Q: What does r2SCAN give for CaGaO4Sc (No. 160)?
A: The net magnetic moment is 0.00 μB per atom.

Q: What does r2SCAN give for the (20-1) brannerite-type magnesium metavanadate surface?
A: The surface energy is 0.81 J/m².

Q: What does r2SCAN give for Ba2IrO6 (No. 225)?
A: The shear modulus is 24 GPa and the Young's modulus is 63 GPa.

Task: estimate the r2SCAN+rVV10 result for Ag16AuSn7Te8S16 (Cm).
Answer: density 5.63 g/cm³, energy above competing phases 94 meV/atom, cohesive energy 3.27 eV/atom and states at Fermi level 0.16 per eV per atom

Q: What does r2SCAN give for CuGdIn (No. 189)?
A: The density is 8.71 g/cm³, the energy above competing phases is -13 meV/atom, the cohesive energy is 3.89 eV/atom and the states at Fermi level is 0.45 per eV per atom.

Task: estimate the RPBE result for the (011) NbSn2 surface (No. 70).
Answer: adsorption energy of C by RPBE 3.03 eV

Q: What does r2SCAN give for Co2NdP2 (No. 139) (remark: 4f moments left out; the magnetic order is undecided)?
A: The largest atomic moment is 0.87 μB, the magnetisation is 0.27 T, the size of the spin polarisation at Fermi level is 14 % and the lead of parallel spins over the best other order is 0.0 meV per magnetic atom.
In experiments on it, the ordered moment is 2.78 μB (for Nd, 2 K, neutron powder diffraction).

Q: What does r2SCAN+rVV10 give for C2ClLa2 (No. 15)?
A: The shear modulus is 30 GPa and the Young's modulus is 77 GPa.

Task: estimate the r2SCAN result for chromium dissolved at low concentration in Hf3InN (No. 63).
Answer: heat of solution of Cr 0.53 eV, heat of solution of Cr at saturation 0.53 eV and change of volume by one atom of Cr -4.5 Å³

Task: estimate the r2SCAN result for the (001) face of güggenite (Cu2MgO3).
Answer: adsorption energy of whole H2O in r2SCAN -0.82 eV

Task: estimate the r2SCAN+rVV10 result for trimagnesium dinitride (No. 51).
Answer: density 2.73 g/cm³, energy above competing phases 96 meV/atom and cohesive energy 3.87 eV/atom
Experiment gives Mg3N2 (Ia-3) a density of 2.704 g/cm³ (X-ray) and a cohesive energy of 442.96 kcal/mol (enthalpy of atomisation at 298.15 K).

Q: What does r2SCAN give for BaIrSi (P213)?
A: The formation energy is -0.75 eV per atom.